crystal & space group & case & method & volume per atom [Å³/atom] & lab value \\
\hline
Hg2MgSTe2 & I-4m2 & - & optPBE-vdW & 33.0 & - \\
C2N2Te3 & Pnma & at 2 GPa & r2SCAN+rVV10 & 22.7 & - \\
Ti3Cu4 intermetallic & I4/mmm & +0.75% [110] uniaxial strain & EAM (force field) & 14.5 & unstrained Ti3Cu4 (I4/mmm): volume 13.86 Å³/atom (diffraction) \\
Sr3Zn2Sn2 intermetallic & Immm & - & DFT-PBEsol & 30.0 & - \\
Fe4PtPd intermetallic & F-43m & +1% [001] uniaxial strain & DFT-PBEsol & 12.3 & - \\
Sr5Ge3O8 & I4mm & - & DFT (r2SCAN) & 15.0 & - \\
gallium telluride Ga2Te3 & Fddd & - & DFT-PBEsol & 26.3 & - \\
beta-V2O5 & - & under biaxial strain of +1% in the (001) plane & rev-vdW-DF2 & 11.6 & unstrained V2O5 (Pmmn): volume 12.65 Å³/atom (diffraction) \\
sodium nitride Na3N & Pm-3m & - & DFT-PBEsol & 25.9 & volume 26.37 Å³/atom (293 K, diffraction) \\
Ag3Rh3Cu6Al4 intermetallic & Cm & - & DFT-PBEsol & 13.5 & - \\
Pb2CGe & R3m & -1.5% [0001] uniaxial strain & DFT-PBEsol & 24.6 & - \\
LaY2Co4Sn2 & C2/m & - & DFT-PBEsol & 19.1 & - \\
Rh2Pt4In7Sn intermetallic & Pm & - & DFT (r2SCAN) & 20.8 & - \\
Sc2Pd4ZnIn intermetallic & R-3m & - & DFT-PBEsol & 16.3 & - \\
ordered Sn0.75Ge0.25Te & R3m & - & DFT-PBEsol & 30.3 & - \\
niobium tungsten molybdenum sulfide NbWMoS6 & P3m1 & - & HSE06+D3(BJ) & 16.9 & - \\